- WGeSi in #8, +2% uniaxial deformation along [010]: rSCAN electronic density of states near the Fermi level (within about 0.2 eV) 0.106 states/eV per atom
- AgBiO2 in R-3m: MACE-MPA-0 (machine-learned potential) cell volume per atom 16 Å³ per atom
- Zn2SSe in #160: Stillinger-Weber (force field) cell volume per atom 21 Å³ per atom
- Na9Ga4 in #63: r²SCAN unit-cell edge length a 5.340 angstrom, b 9.252 angstrom, c 27.21 angstrom, mass density 2.401 g cm⁻³, mean NN distance 2.891 angstrom, shortest Ga–neighbor distance in the first coordination shell 2.390 angstrom
- Sc2CO in #187: GGA-PBEsol electronic density of states near the Fermi level (within about 0.2 eV) 0.079 states/eV per atom
- Ga4PN3 in #215: GFN1-xTB (tight binding) empirically estimated Vickers hardness 6.732 GPa, longitudinal wave speed cL in a polycrystal 5.489 km/s, speed of sound (shear waves, polycrystal) 3.049 km/s, elastic Debye temperature θD 407.9 K
- Sc3Al2N5 in R-3m, +2.4% biaxial strain in the (0001) plane: PET-OMat-S+D3(BJ) (machine-learned potential) energy relative to the unstrained structure 18.21 meV/atom, mean in-plane normal stress in the tension-positive convention 11.60 GPa
- Ba2SrIrO6 in #225: PET-OMat-S (machine-learned potential) (remark: not the ground state) cell volume per atom 16 Å³ per atom [experimental value: Ba2SrIrO6 (R-3m): volume = 15.63 Å³/atom (298 K, diffraction)]
- YCl3, sheet: GGA-PBEsol electron affinity 3.3 eV
- Ca3AsSb in Pm-3m, -2.4% uniaxial strain along [110]: PBE0 computed bandgap 1.6 eV
- SnGeSe4 in #10, (100) in-plane biaxial strain of +3%, no out-of-plane cell relaxation: PBE+D3(BJ) (remark: doubtful) electronic density of states near the Fermi level (within about 0.2 eV) 0.152 states/eV per atom, energy relative to the unstrained structure 17.32 meV/atom
- AuCu5I6 in #156: GFN1-xTB (tight binding) CBM effective mass 0.23 m₀
- TiOBr, two-dimensional crystal: GGA-PBEsol unit-cell edge length a 3.336 angstrom, b 3.999 angstrom, mean NN distance 2.187 angstrom, height difference Δz between the highest and lowest atoms 5.131 angstrom
- K2LiInCl6 in P4/mmm: GGA-PBEsol mass density 2.596 g cm⁻³, mean NN distance 2.627 angstrom, unit-cell edge length a 5.061 angstrom, c 10.31 angstrom, ⟨d⟩ from the K site to its 4 NNs 3.183 angstrom
- HfZrO4 in #115: DFT-LDA computed bandgap 4.2 eV
- NaLaTi2O6 in #65, lattice parameters set to NaLaHf2O6 values: HSEsol computed lowest direct band-gap energy E_dir 2.992 eV
- YBi2Pb in #123: PET-OMat-S (machine-learned potential) formation energy per atom -0.3 eV per atom
- InAs, -3% biaxial strain parallel to (001): GGA-PBEsol energy relative to the unstrained structure 12.38 meV/atom, mean in-plane normal stress in the tension-positive convention -2.421 GPa
- InAlSb2 in P-4m2, at 8 GPa: r²SCAN unit-cell edge length a 4.323 angstrom, c 6.101 angstrom, mass density 5.611 g cm⁻³, mean NN distance 2.616 angstrom, shortest In–neighbor distance in the first coordination shell 2.710 angstrom, maximum distance from In to its first-shell neighbors 2.710 angstrom
- SnO2 in #136, lattice parameters set to PbO2 values: r²SCAN (remark: without LO-TO splitting) highest-frequency Γ mode without LO–TO splitting 590 cm⁻¹ [experimental value: unstrained SnO2 (rutile, P42/mnm): highest zone-centre phonon = 777 cm⁻¹ (single crystal, B2g mode)]
- AlPO4 in #82: SevenNet-0 (machine-learned potential) cell volume per atom 16 Å³ per atom [experimental value: AlPO4 (P3121): volume = 12.86 Å³/atom (diffraction)]
- cubic PdSe2: GGA-PBEsol cell volume per atom 19 Å³ per atom [experimental value: PdSe2 (Pbca): volume = 21.20 Å³/atom (diffraction)]
- Ta4MoC5 in #166: GGA-PBEsol unit-cell edge length a 3.130 angstrom, c 38.23 angstrom, mass density 13.52 g cm⁻³, mean NN distance 2.207 angstrom
- TlAuNAs in #160, under an applied pressure of 3 GPa: r²SCAN computed bandgap 0.0 eV
- Cs2PdF6 in #225: WC CBM effective mass 3.86 m₀
- NbZrSi2O8 in #119: GGA-PBEsol mass density 4.750 g cm⁻³, mean NN distance 1.714 angstrom, unit-cell edge length a 6.593 angstrom, c 5.924 angstrom, ⟨d⟩ from the Nb site to its 8 NNs 2.157 angstrom
- BiSbSe2Te in R3m, -0.75% biaxial strain in the (0001) plane: PET-OMat-S+D3(BJ) (machine-learned potential) energy relative to the unstrained structure 0.521 meV/atom, mean in-plane normal stress in the tension-positive convention -0.400 GPa
- MgSiPAs in #160: LAK cell volume per atom 23 Å³ per atom
- LaLuFe2O6 in R32: MACE-MPA-0 (machine-learned potential) lowest zone-center optical phonon frequency (negative if imaginary) -118.2 cm⁻¹
- Ga3InO6 in Cm, at 2.5 GPa: WC cell volume per atom 11 Å³ per atom
- Ga2AlB3N6 in P-6: PET-OMAD-S+D3(BJ) (machine-learned potential) (remark: without LO-TO splitting) highest-frequency Γ mode without LO–TO splitting 1358 cm⁻¹
- RuCoIrNiSi8 in Pmm2: GGA-PBE (remark: doubtful: it includes the strain energy of another functional's geometry) formation energy per atom -0.4 eV per atom